DFT results

monoclinic Y2Cd3Si2 [#12], with the lattice vectors of Y2Al3Si2 by r²SCAN => average nearest-neighbor distance ⟨d_NN⟩ 2.600 Å, mean distance between the Cd site and its first-shell neighbors 2.911 Å
orthorhombic La4PtO8 [#65], with the lattice vectors of La4NiO8 by PBE0 => calculated energy gap 3.70 eV
orthorhombic Zn3MgS4 [#65] by HSE06 => formation energy -0.85 eV atom⁻¹
hexagonal yttrium oxide [#164] by LDA+SOC => elastic modulus C33 192.7 GPa, elastic modulus C44 95.36 GPa, Poisson's ratio (Voigt–Reuss–Hill average) 0.341, polycrystalline P-wave velocity 6.426 km/s, isotropic aggregate V_S 3.160 km/s, Debye characteristic temperature from elastic data 450.6 K [observed: Y2O3 (Ia-3): Poisson's ratio = 0.295 (293 K), longitudinal speed of sound = 6.931 km/s (polycrystal, 99.7% dense, ultrasonic), transverse speed of sound = 3.67 km/s (polycrystal, 99.99% dense, ultrasonic pulse-echo); Y2O3 (cubic, Ia-3): Debye temperature = 465 K (single crystal)]
tetragonal LaY2Co2B2O3 [#139], ε_biax = +0.5% in the (001) plane by r²SCAN => volume 12.7 Å³ per atom
CdTiN2 [I-42d] by LDA => hole eff. mass (directional harmonic avg.) 0.875 m0
GaGeP [P3m1] by r²SCAN => density ρ 4.541 g/cm^3, average nearest-neighbor distance ⟨d_NN⟩ 2.367 Å, unit cell dimension a 3.908 Å, c lattice constant 9.586 Å, Ga-site bond length averaged over the 4 nearest neighbours 2.393 Å
tetragonal Ga2Al3N5 [#139] by PBEsol => calculated energy gap 1.94 eV [observed: Ga2Al3N5 (alloy, P63mc): band gap = 5.0 eV (film, 10 K, band-edge photoluminescence peak)]
CuSnSi2O6 [R-3] by r²SCAN+rVV10 => calculated energy gap 0.00 eV
C6H8N10O10 [P-1], -0.5% biaxial strain in the (001) plane by r²SCAN+D3(BJ) => calculated E_g (direct) 2.615 eV
tetragonal SrCaSe4 [#125] by HSE06 => density ρ 4.698 g/cm^3, average nearest-neighbor distance ⟨d_NN⟩ 2.640 Å, unit cell dimension a 6.342 Å, c lattice constant 7.797 Å, mean distance between the Se site and its first-shell neighbors 2.385 Å
tetragonal Cd2ScPd3 [#123] by BEEF-vdW => wavenumber of the lowest-lying optical phonon at the Brillouin zone centre (negative if imaginary) 77.89 cm^-1
tetragonal La2CoGa8 [#123] by PBEsol => near-Fermi-level density of states (DOS, window half-width ≈ 0.4 eV) 0.406 states/eV per atom
Ruddlesden–Popper Sr4Cr3O10, ε_biax = -0.8% in the (001) plane by r²SCAN (remark: not the ground state) => volume 11.9 Å³ per atom
Ga2STe2 [C2/m] by LDA (remark: doubtful: it includes the strain energy of another functional's geometry) => formation energy -0.41 eV atom⁻¹
rhombohedral YSc2Ga2N5 [#160] by r²SCAN => formation energy -1.29 eV atom⁻¹